Computed values

crystal  symmetry  system  functional  remark  result  measured
cadmium germanium nitride  R-3m, no. 166  -  mBJ  -  hole mass (harmonic mean over directions) 0.681 m_e  -
zinc-blende CdTe  F-43m  -  r²SCAN  -  hole mass (harmonic mean over directions) 0.206 m_e  hole mass = 0.66 m_e (zincblende)
ordered Ga0.5Al0.5P  P-4m2, no. 115  -  GGA-PBEsol  -  hole mass (harmonic mean over directions) 0.269 m_e; shear modulus (Hill average) 49.18 GPa; Young's modulus (Hill average) 124.0 GPa; elastic constant C11 161.5 GPa; elastic constant C12 34.07 GPa  -
half-Heusler ZrNiGe  -  -  GGA-PBE  -  hole mass (harmonic mean over directions) 0.591 m_e  -
InGaN2  P3m1  -1.2% biaxial strain in the (0001) plane  GGA-PBEsol  -  hole mass (harmonic mean over directions) 0.145 m_e; shear modulus (Hill average) 71.81 GPa; Young's modulus (Hill average) 188.3 GPa; elastic constant C11 264.2 GPa; elastic constant C12 119.6 GPa  -
NaTaN2  R-3m, no. 166  -  GGA-PBE  doubtful  hole mass (harmonic mean over directions) 0.349 m_e  -
zinc-blende aluminium phosphide  F-43m, no. 216  pressure: 1 GPa  LDA  -  hole mass (harmonic mean over directions) 0.349 m_e  -
hexagonal zinc sulphide  -  -  GGA-PBEsol  -  hole mass (harmonic mean over directions) 0.426 m_e; shear modulus (Hill average) 33.81 GPa; Young's modulus (Hill average) 88.73 GPa; elastic constant C11 126.6 GPa; elastic constant C12 60.10 GPa  hole mass = 0.49 m_e (in the basal plane, top), shear modulus = 33.3 GPa (single crystal), Young's modulus = 87.3 GPa (single crystal), C11 = 131.2 GPa, C12 = 60 GPa (wurtzite (2H), single crystal, 298 K)
MgZn2SeTe2  I-4m2  -  GGA-PBEsol  -  hole mass (harmonic mean over directions) 0.259 m_e; shear modulus (Hill average) 18.74 GPa; Young's modulus (Hill average) 49.83 GPa; elastic constant C11 80.90 GPa; elastic constant C12 23.72 GPa  -
InAlPAs  Pmm2, no. 25  ε_biax = -1% in the (001) plane  RPBE  -  hole mass (harmonic mean over directions) 0.170 m_e; energy relative to the unstrained cell 1.532 meV/atom; mean in-plane stress, positive in tension -0.967 GPa  -
rubidium dichloroiodide  R-3m, no. 166  -  TPSS  -  hole mass (harmonic mean over directions) 1.382 m_e  -
ZrSnS4  I-4, no. 82  -  GGA-PBEsol  doubtful  hole mass (harmonic mean over directions) 1.037 m_e  -
lithium fluoride  Fm-3m, no. 225  -  PBE+D3  doubtful  hole mass (harmonic mean over directions) 2.349 m_e  -
cubic BaCl2  Fm-3m  -  optB88-vdW  -  hole mass (harmonic mean over directions) 1.186 m_e  -
zinc-blende ZnSe  F-43m  at 2 GPa  mBJ  -  hole mass (harmonic mean over directions) 0.396 m_e  ZnSe (zincblende, F-43m) at ambient pressure: hole mass = 0.6 m_e (300 K)
Mg3ZnO4  Pm-3m  -3% biaxial strain in the (001) plane  GGA-PBEsol  doubtful  hole mass (harmonic mean over directions) 0.838 m_e  -